First-principles data

We ran DFT-PBEsol on a (0001) slab of ilmenite-type magnesium titanate (slab thickness = 13.9 Å) and found that its E$_{vac}$ − E$_{VBM}$ is 5.93 eV.
When a sheet of beta-GaS (P63/mmc) (2 layers) is calculated with vdW-DF2, the electron affinity (EA) is 4.96 eV.
We ran DFT-PBEsol on SiGe (C2/c) and found that its ΔH$_{f}$ is 0.13 eV per atom.
We ran SevenNet-0 (machine-learned potential) on Cd substituting for Ga in Sc2InGaO6 (R3) (1 in 4) and found that its substitution energy is 3.04 eV.
We ran vdW-DF on B substituting for C in C1 Si5 (P3m1, no. 156) (1/4 substitution) and found that its DOS within ~0.4 eV of E$_{F}$ is 0.110 states/eV per atom.
We ran PET-MAD-S 1.6 (machine-learned potential) on a (001) slab of Ge1 Si1 Ti1 (C2/c, no. 15) (slab thickness = 4.4 Å) and found that its surface formation energy is 1.68 J/m2.
We ran DFT-PBE on a neutral Si vacancy (next to 2 Ir, 1 Mo, 2 Si and 4 Ti) in Ti2MoIrSi4 (Pm) (32-atom cell, from the pure elements) and found that its formation enthalpy is 1.05 eV.
When Al1 Ge1 Na1 (P4/nmm) is measured, a = 4.163, c = 7.415 Å (anti-PbFCl type, single crystal, single-crystal XRD). When Al1 Ge1 Na1 (P4/nmm, no. 129) is calculated with DFT-PBE, the length of lattice vector a is 4.191 Å, the lattice parameter c is 7.447 Å, the density is 3.113 g/cm³, the mean nearest-neighbour (NN) spacing is 2.811 Å and the minimum atomic pair distance r$_{min}$ is 2.640 Å.
When a (111) film of Pt3Zn (about 9 Å thick, with Ga for the outermost Zn) is calculated with DFT-r2SCAN, the DOS within ~0.2 eV of E$_{F}$ is 0.783 states/eV per atom.
Experimentally, Si3N4 (phase not stated) has a mean surface energy of 1.8 J/m² (clean powder surface). When a (0001) slab of β-silicon nitride (slab thickness = 4.4 Å) is calculated with PET-OMAD-S (machine-learned potential), the surface formation energy is 2.96 J/m2.
We ran DFT-PBE on Fe2 Ir1 Ni1 (P4/mmm, no. 123) and found that its calculated E$_{gap}$ is 0.00 eV.
When the neutral Ta self-interstitial in B2 Ta1 Zr1 (R$\bar{3}$m, no. 166) (28-atom simulation cell, with respect to the elemental phases) is calculated with PET-OMat-S (machine-learned potential), the formation enthalpy is 4.20 eV.
When PbFCl-type zirconium oxysulfide is calculated with rSCAN, the calculated lowest direct band-gap energy E$_{dir}$ is 1.172 eV.
As measured, NbSe2 (P63/mmc) has a work function of 5.9 eV. We ran DFT (LDA) on a sheet of 3R-NbSe2 (R3m) (1 layer) and found that its vacuum work function is 5.78 eV.
When a (100) slab of θ-Al$_{2}$Cu (slab thickness = 12.1 Å) is calculated with DFT-PBEsol, the vacuum work function is 4.44 eV.
When a neutral Sb monovacancy in CuPt-type Ga$_{2}$AsSb (supercell size: 52 atoms) is calculated with DFT-r2SCAN, the DOS within ~0.4 eV of E$_{F}$ is 0.086 states/eV per atom.
We ran DFT-r2SCAN on Al substituting for Si (site 1 of 4) in Co2 Ni1 Pt1 Si4 (Pm, no. 6) (doped with 12.5% aluminum) and found that its length of lattice vector a is 5.205 Å, its unit cell dimension b is 3.265 Å, its lattice parameter c is 5.938 Å, its average nearest-neighbor distance at the 8-coordinate dopant site is 2.507 Å and its relative change in volume per atom is 0.918 %.
In experiments on Ni3Fe (Pm-3m), the volume is 11.14 Å³/atom (diffraction). When awaruite (Ni$_{3}$Fe) is calculated with DFT-PBE, the mean atomic volume is 11.1 Å³/atom.
We ran PET-OMat-S (machine-learned potential) on a (11$\bar{2}$0) slab of lithium indium telluride (P3m1, no. 156) (slab thickness = 11.3 Å) and found that its surface formation energy is 0.19 J/m2.
When a (10$\bar{1}$0) slab of C2 Mo1 W1 (P$\bar{3}$m1, no. 164) (slab thickness = 10.1 Å) is calculated with revPBE, the DOS within ~0.2 eV of E$_{F}$ is 0.390 states/eV per atom.
We ran DFT-r2SCAN on Ba2 O6 Sb1 V1 (Fm$\bar{3}$m, no. 225) and found that its magnetic moment per atom is 0.20 μB/atom.
When Ge2 O6 Ti1 (C222, no. 21) is calculated with DFT-r2SCAN (remark: doubtful), the reciprocal of the direction-averaged inverse hole effective mass is 3.400 m_0.
When In4 P3 Sb1 (P$\bar{4}$3m, no. 215) is calculated with DFT-r2SCAN, the mean atomic volume is 27.9 Å³/atom.
We ran HSE06@PBE on a (010) slab of Hf1 O4 Sn1 (Cmmm, no. 65) (slab thickness = 13.6 Å) and found that its calculated lowest direct band-gap energy E$_{dir}$ is 3.713 eV.
We ran LDA+U on F5 V1 Zn1 (C2/c, no. 15) and found that its mean atomic volume is 12.0 Å³/atom.
When a (10$\bar{1}$0) slab of Mg2 O3 Zn1 (P$\bar{3}$m1, no. 164) (slab thickness = 5.1 Å) is calculated with DFT-PBEsol, the calculated E$_{gap}$ is 1.94 eV.
In experiments on GaAs (F-43m), the electron affinity is 4.07 eV (300 K). When a (10$\bar{1}$0) slab of WZ gallium arsenide (slab thickness = 6.9 Å) is calculated with HSE06@PBE, the electron affinity (EA) is 3.55 eV.
When Ga2 S1 Se1 (P$\bar{3}$m1, no. 164) is calculated with DFT (LDA), the calculated E$_{gap}$ is 0.96 eV.
When a (11$\bar{2}$0) slab of As2 Ga3 In1 Sb2 (P3m1, no. 156) (slab thickness = 6.4 Å) is calculated with DFT-PBE, the surface formation energy is 0.34 J/m2.
When chromium(II) bromide (C2/m, no. 12) is calculated with DFT (LDA) (remark: not the ground state), the largest single-site spin moment (m$_{max}$) is 3.904 μ_B.
When a neutral P-on-N antisite in In3NPAs (P3m1) (24-atom cell) is calculated with DFT-r2SCAN, the DOS within ~0.4 eV of E$_{F}$ is 0.076 states/eV per atom.
When neutral antisite Al on the Ca sublattice in cubic Laves phase CaAl$_{2}$ (supercell size: 24 atoms) is calculated with DFT-r2SCAN, the DOS within ~0.4 eV of E$_{F}$ is 0.468 states/eV per atom.